Computed values

When perovskite AlCTi<sub>3</sub> is calculated with DFT-PBEsol, the volume per atom is 14.2 Å3/atom.

When Cd<sub>3</sub>Mg<sub>2</sub>SSe<sub>4</sub> (Imm2) is calculated with PET-MAD-S 1.6+D3(BJ) (machine-learned potential), the volume per atom is 26.6 Å3/atom.

When BeCdHgSe<sub>3</sub> (P3m1) is calculated with PET-OMat-S (machine-learned potential), the volume per atom is 25.8 Å3/atom.

We ran AM05 on F<sub>6</sub>LiPtRb (P-31c) and found that its volume per atom is 17.0 Å3/atom.

When C3S8 (P-1) (at 2 GPa) is calculated with rVV10, the volume per atom is 18.6 Å3/atom. When C3S8 (P-1) at ambient pressure is measured, the volume is 20.98 Å³/atom (diffraction).

We ran DFT-r2SCAN on Mo<sub>5</sub>N<sub>3</sub>V (P3m1) and found that its volume per atom is 11.7 Å3/atom.

When Bi<sub>2</sub>P<sub>2</sub>ScTi<sub>3</sub> (P3m1) is calculated with DFT-PBEsol, the volume per atom is 19.1 Å3/atom.

When Cu<sub>4</sub>O<sub>6</sub>PbSr (C2/m) is calculated with DFT-PBEsol, the volume per atom is 13.3 Å3/atom.

We ran rigid-ion Morse (force field) on Ca<sub>2</sub>GeO<sub>6</sub>Sn (I4/m) and found that its volume per atom is 11.5 Å3/atom.

When tantalum ditelluride (Pa-3) is calculated with HSE06+D3(BJ), the volume per atom is 25.2 Å3/atom. In the lab, TaTe2 (C2/m) shows a volume of 26.32 Å³/atom (diffraction).

We ran PET-OMat-S+D3(BJ) (machine-learned potential) on Sc4In3N7 (I4/mmm) (I4/mmm order with 57% unlike pairs) and found that its volume per atom is 11.9 Å3/atom.

We ran DFT-PBEsol on As<sub>2</sub>GeMg<sub>2</sub>P<sub>2</sub>Si (C2) (C2 order with 67% unlike pairs) and found that its volume per atom is 22.6 Å3/atom.

When Ge<sub>5</sub>SSe<sub>5</sub>Te<sub>4</sub> (P3m1) is calculated with r2SCAN+D3(BJ), the volume per atom is 24.5 Å3/atom.

We ran MACE-MPA-0 (machine-learned potential) on Rh4NiPtZn6 (I4/mmm) and found that its volume per atom is 13.7 Å3/atom.

When Co<sub>3</sub>Mn<sub>2</sub>Si (Cmmm) (-3% biaxial strain in the (001) plane) is calculated with SevenNet-0 (machine-learned potential), the volume per atom is 11.3 Å3/atom.

When La<sub>2</sub>Mn<sub>4</sub>Sn<sub>4</sub>Y (Immm) (at 2 GPa) is calculated with DFT-r2SCAN (remark: not the ground state), the volume per atom is 23.4 Å3/atom.

When CdTe<sub>2</sub>Zn (Pmm2) is calculated with DFT-PBEsol, the volume per atom is 31.0 Å3/atom.

When CuNiP<sub>2</sub>Sr (F222) (F222 order) is calculated with DFT-r2SCAN, the volume per atom is 15.8 Å3/atom.

When CoAgAl2 (Fm-3m) (at 5 GPa) is calculated with PET-OMat-S (machine-learned potential), the volume per atom is 13.5 Å3/atom.

We ran r2SCAN+rVV10 on CdCu<sub>3</sub>Pd (C2/c) and found that its volume per atom is 13.6 Å3/atom.

When AuCs<sub>3</sub>Ge<sub>4</sub> (Pmmn) is calculated with PET-OMat-S+D3(BJ) (machine-learned potential), the volume per atom is 35.6 Å3/atom. As measured, it has a volume of 35.69 Å³/atom (diffraction).

We ran rVV10 on krypton (Fm-3m) and found that its volume per atom is 42.3 Å3/atom.

We ran PET-OMat-S (machine-learned potential) on Ru3Co2 (I4/mmm) (+2.4% uniaxial strain along [001]) and found that its volume per atom is 12.8 Å3/atom.

When C<sub>10</sub>H<sub>10</sub>Br<sub>6</sub>IN<sub>2</sub>P (C2/m) is calculated with r2SCAN+D4, the volume per atom is 16.2 Å3/atom.